Simulation summary

- CdI2-type GeI2 (space group P-3m1): HSE06 calculated VBM–CBM gap 2.60 eV; vs measured: band gap 2.59 eV (optical measurement)
- VTiTaC3 (space group C2): HISS near-Fermi-level density of states (DOS, window half-width ≈ 0.4 eV) 0.274 states/eV per atom
- GaSc2N3 (space group P3m1, trigonal): HISS calculated lowest direct bandgap 4.248 eV
- Al3NbTi2 (space group Cmmm, orthorhombic): r²SCAN resistivity ρ at 300 K 20.0 μΩ-cm
- Rb2CsTeF (space group P4/mmm, tetragonal): GGA-PBEsol elastic tensor component C13 8.24 GPa, elastic tensor component C33 43.04 GPa, elastic tensor component C44 8.38 GPa, polycrystalline Poisson's ratio ν (Hill average) 0.252, speed of sound (longitudinal, polycrystalline) 2.852 km s⁻¹, transverse wave speed cT in a polycrystalline solid 1.642 km s⁻¹
- CsGeO6I (space group P312): HSE06 heat of formation -1.04 eV/atom
- In5N2As3 (space group Imm2, orthorhombic): GGA-PBEsol lowest zone-centre optic mode frequency (negative when imaginary) 42.46 1/cm
- SrLiZn (space group P4/nmm), on the lattice of SrMgZn: r²SCAN lowest zone-centre optic mode frequency (negative when imaginary) 65.06 1/cm
- strontium aluminum tantalate (Sr2AlTaO6) (space group P4/mmm, tetragonal): LDA (remark: doubtful: it includes the strain energy of another functional's geometry) heat of formation -3.65 eV/atom
- TaHfVC3 (space group Imm2, orthorhombic): LDA near-Fermi-level density of states (DOS, window half-width ≈ 0.2 eV) 0.377 states/eV per atom
- ScFClI (space group R3m): rVV10 heat of formation -2.54 eV/atom
- As2O3 (space group P31c): r²SCAN calculated VBM–CBM gap 3.29 eV; vs measured: As2O3 (phase not stated): band gap 4.0 eV (approximate value)
- BaCaSnSb2 (space group Cmc21), on the lattice of BaCaZnSb2: GGA-PBEsol near-Fermi-level density of states (DOS, window half-width ≈ 0.2 eV) 0.291 states/eV per atom
- 10H-ZnS (space group P63mc), +1.5% biaxial strain in the (11-20) plane, other dimensions held: LDA calculated lowest direct bandgap 1.749 eV; vs measured: unstrained ZnS (zincblende, F-43m): band gap 3.54 eV (300 K, direct)
- Ca2Si3 (space group Immm): GGA-PBEsol heat of formation -0.40 eV/atom
- CsZnAs (space group C2/m): GGA-PBEsol heat of formation -0.40 eV/atom
- Y2Ag3 (space group I4/mmm): r²SCAN ρ 7.456 g/cm^3, mean nearest-neighbor separation 3.039 Å, lattice parameter a 3.669 Å, lattice parameter c 16.59 Å, average distance from the Y site to its 14 nearest neighbors 3.302 Å
- LiNaCs2Se2 (space group P-4m2, tetragonal): TASK reciprocal of the direction-averaged inverse hole effective mass 1.235 mₑ
- SnLa2SrO6 (space group R-3, rhombohedral): PBEsol0 calculated VBM–CBM gap 5.97 eV
- MgGeN2 (space group R3m), -0.5% uniaxial strain along [0001]: r²SCAN lowest zone-centre optic mode frequency (negative when imaginary) 162.3 1/cm, average lattice thermal conductivity at 300 K 55.86 W/m-K, κL (⊥ c, 300 K) 62.67 W/m-K, c-axis component of the lattice thermal conductivity tensor at 300 K 42.23 W/m-K, average κL at 300 K (isotopically pure) 63.62 W/m-K
- Mn2Sr2OTe2F2 (space group I4/mmm, tetragonal): vdW-DF2 volume 21.6 Å³ per atom
- BiInCu (space group P6_3mc, hexagonal): PET-OMat-S (machine-learned potential) (remark: without LO-TO splitting) ω_max(Γ) 138 1/cm
- LiIrNb (space group P-62m, hexagonal), same cell size and shape as NbIrZn: GGA-PBEsol calculated VBM–CBM gap 0.00 eV
- cobalt monosilicide (CoSi) (space group Immm, orthorhombic), +3.38% shear deformation between [010] and [001]: r²SCAN near-Fermi-level density of states (DOS, window half-width ≈ 0.2 eV) 0.514 states/eV per atom, Fermi-surface average of vF 3.114 10⁵ m/s, elastic strain energy 5.863 meV/atom, shear stress σs 4.835 GPa
- RhZnTlI6 (space group P312, trigonal): r2SCAN-L volume 37.9 Å³ per atom
- purple plague (AuAl2), (001) plane strained biaxially by +2.4%: r²SCAN calculated VBM–CBM gap 0.00 eV; vs measured: unstrained AuAl2 (Fm-3m): band gap 0 eV (a metal, no gap)
- Nb2TaTiC2 (space group P3m1, trigonal): HSE06 near-Fermi-level density of states (DOS, window half-width ≈ 0.2 eV) 0.483 states/eV per atom
- CrMnTaS6 (space group Cm, monoclinic): r²SCAN (remark: doubtful: the gap is so narrow that the bands may be crossed or inverted) calculated VBM–CBM gap 0.13 eV
- Au2C (space group P6_3/mmc, hexagonal): PET-OMat-S (machine-learned potential) volume 14.8 Å³ per atom
- Hf2LaNaO6 (space group R3, rhombohedral): HSE12s (remark: doubtful) reciprocal of the direction-averaged inverse hole effective mass 4.432 mₑ
- In3TeS2 (space group C2/m, monoclinic): HSE06+D3(BJ) calculated VBM–CBM gap 1.45 eV
- Pt2Mo-type Ni2V (space group Immm, orthorhombic), -2.4% biaxial strain in (001), no Poisson relaxation: MEAM (force field) (remark: doubtful: it relaxed to a cell whose proportions differ from the given one's by over 8%; without LO-TO splitting) ω_max(Γ) 406 1/cm